{"compound": "W5Mo2", "space_group": "Fmmm, No. 69", "system": "-3% biaxial strain in the (001) plane", "method": "GGA-PBE", "volume [Å³ per atom]": 15.5}
{"compound": "Ruddlesden-Popper Ba2ZrO4", "space_group": "I4/mmm", "experiment": "volume = 17.16 Å³/atom (diffraction)", "method": "CHGNet 0.3.0 (machine-learned potential)", "volume [Å³ per atom]": 17.6}
{"compound": "Y4Pd4GaBi", "space_group": "P4/m", "method": "GGA-PBE", "volume [Å³ per atom]": 22.3}
{"compound": "TiO2(B)", "experiment": "TiO2 (P42/mnm): volume = 10.39 Å³/atom (300 K, diffraction)", "method": "GGA-PBE", "volume [Å³ per atom]": 12.2}
{"compound": "ordered In0.5Ga0.5Te", "space_group": "P4/mmm, No. 123", "method": "SCAN", "volume [Å³ per atom]": 27.6}
{"compound": "Ti2VMoN2", "space_group": "Imm2", "system": "-1% uniaxial strain along [010]", "method": "PET-OMat-S (machine-learned potential)", "volume [Å³ per atom]": 12.1}
{"compound": "MnB2", "space_group": "P6/mmm, No. 191", "system": "-3.6% biaxial strain in the (11-20) plane", "experiment": "unstrained MnB2 (P6/mmm): volume = 7.92 Å³/atom (diffraction)", "method": "GGA-PBE", "remark": "not the ground state", "volume [Å³ per atom]": 7.1}
{"compound": "Li5PS4Cl2", "space_group": "Amm2, No. 38", "system": "-0.75% uniaxial strain along [010]", "method": "r²SCAN", "volume [Å³ per atom]": 18.3}
{"compound": "hcp Tm", "space_group": "P63/mmc, No. 194", "system": "+3% biaxial strain in the (0001) plane", "experiment": "unstrained Tm (P63/mmc): volume = 30.27 Å³/atom (diffraction)", "method": "CHGNet 0.3.0 (machine-learned potential)", "volume [Å³ per atom]": 30.9}
{"compound": "AlHf2NbO8", "space_group": "Cmm2, No. 35", "method": "PET-OMat-S (machine-learned potential)", "volume [Å³ per atom]": 11.7}
{"compound": "Co2NBr", "space_group": "P3m1", "method": "PET-OMat-S (machine-learned potential)", "volume [Å³ per atom]": 14.2}
{"compound": "1T-PdTe2", "experiment": "volume = 23.90 Å³/atom (113 K, diffraction)", "method": "r²SCAN", "volume [Å³ per atom]": 25.1}
{"compound": "WCr3Al2C2", "space_group": "P3m1, No. 156", "method": "PET-OMat-S (machine-learned potential)", "volume [Å³ per atom]": 11.8}
{"compound": "Cs2RbBiF6", "space_group": "Fm-3m, No. 225", "experiment": "volume = 22.96 Å³/atom (diffraction)", "method": "PET-OMat-S (machine-learned potential)", "volume [Å³ per atom]": 24.8}
{"compound": "In4GaP2Sb3", "space_group": "R3m, No. 160", "system": "+0.8% uniaxial strain along [0001]", "method": "PBE+D3(BJ)", "volume [Å³ per atom]": 30.3}
{"compound": "CdSnSiGeO7", "space_group": "P1, No. 1", "system": "-2% biaxial strain in the (001) plane", "method": "SevenNet-0+D3(BJ) (machine-learned potential)", "volume [Å³ per atom]": 12.5}
{"compound": "layered perovskite Sr2RuO4", "space_group": "I4/mmm", "system": "-2.4% biaxial strain in the (001) plane", "experiment": "unstrained Sr2RuO4 (I4/mmm): volume = 13.64 Å³/atom (diffraction)", "method": "GGA-PBE", "volume [Å³ per atom]": 13.4}
{"compound": "B20 RuSi", "system": "-0.75% biaxial strain in the (110) plane", "method": "MACE-MPA-0 (machine-learned potential)", "volume [Å³ per atom]": 13.0}
{"compound": "Pt2Pd3RuSi3", "space_group": "Pm, No. 6", "system": "-2.25% uniaxial strain along [100]", "method": "r²SCAN", "volume [Å³ per atom]": 14.4}
{"compound": "Na2Mn3VO8", "space_group": "R-3m", "system": "at 2 GPa", "method": "PET-OMat-S (machine-learned potential)", "volume [Å³ per atom]": 11.6}
{"compound": "TiAlN2", "space_group": "P-4m2, No. 115", "method": "GGA-PBEsol", "volume [Å³ per atom]": 11.3}
{"compound": "In4AlN3P2", "space_group": "R3m", "method": "PET-OMat-S (machine-learned potential)", "volume [Å³ per atom]": 18.6}
{"compound": "2H-BaMnO3", "space_group": "P63/mmc", "system": "spins ferromagnetic", "experiment": "BaMnO3 (P63/mmc): volume = 13.54 Å³/atom (diffraction)", "method": "GGA-PBE", "volume [Å³ per atom]": 14.2}
{"compound": "MoWNi", "space_group": "P3m1, No. 156", "method": "GGA-PBEsol", "volume [Å³ per atom]": 14.1}
{"compound": "HfP2S6", "space_group": "Fdd2, No. 43", "system": "-0.5% biaxial strain in the (001) plane", "method": "GGA-PBEsol", "volume [Å³ per atom]": 26.9}
{"compound": "RuCo2NiSi8", "space_group": "Pmmm", "system": "+1.5% biaxial strain in the (001) plane", "method": "GFN1-xTB (tight binding)", "volume [Å³ per atom]": 14.8}
{"compound": "SnGeSi10", "space_group": "Cm", "system": "-3% biaxial strain in the (100) plane", "method": "GGA-PBE", "volume [Å³ per atom]": 20.7}
{"compound": "ordered Cd0.5Zn0.5Te", "space_group": "P3m1, No. 156", "method": "GGA-PBEsol", "volume [Å³ per atom]": 31.0}
{"compound": "PbRuO3S", "space_group": "Amm2, No. 38", "method": "GGA-PBEsol", "volume [Å³ per atom]": 14.5}
{"compound": "WGeSi", "space_group": "P4/mmm, No. 123", "method": "SevenNet-l3i5 (machine-learned potential)", "volume [Å³ per atom]": 14.6}
{"compound": "ZrSiC2", "space_group": "P3m1, No. 156", "method": "GGA-PBEsol", "volume [Å³ per atom]": 13.2}
{"compound": "LiInTaP3", "space_group": "Ama2, No. 40", "method": "r²SCAN", "volume [Å³ per atom]": 22.6}